formula & space group & system & theory & volume [Å³/atom] & experiment \\
\hline
Mg₂GeSiP₄ & No. 82 & - & SCAN0 & 21.0 & - \\
HfNb3AuIn & P1 & - & PET-MAD-S 1.6 (machine-learned potential) & 18.9 & - \\
SnGeSi & No. 8 & - & GFN1-xTB (tight binding) & 25.7 & - \\
K2Rb2SeTe & R3m & - & MACE-MPA-0 (machine-learned potential) & 46.1 & - \\
TaMoCoPt & No. 47 & - & r²SCAN & 14.5 & - \\
CsRb2Ir3S6 & Cm & - & HSE & 21.5 & - \\
Lu₂AlInO₆ & No. 14 & - & MACE-MPA-0+D3(BJ) (machine-learned potential) & 11.2 & - \\
Rb₂NaAgTiSe₄ & No. 21 & - & PET-MAD-S 1.6 (machine-learned potential) & 31.4 & - \\
TiMnRhSi & No. 216 & - & HSEsol & 12.2 & - \\
LiTlI₂ & No. 63 & - & LDA & 33.1 & - \\
CaMg₃H₄N₄ & No. 3 & - & vdW-DF-cx & 10.5 & - \\
HfZrMo₂Si₂ & No. 8 & - & HSE & 16.4 & - \\
Cd₂OS & No. 156 & P = 2 GPa & r²SCAN & 20.0 & - \\
HfNbCSn & No. 186 & - & MACE-MPA-0 (machine-learned potential) & 16.8 & - \\
CdAlAsSe & No. 160 & - & LDA & 24.4 & - \\
CaPtAl & No. 189 & - & vdW-DF3-opt1 & 19.3 & CaPtAl (Pnma): volume = 19.82 Å³/atom (293 K, diffraction) \\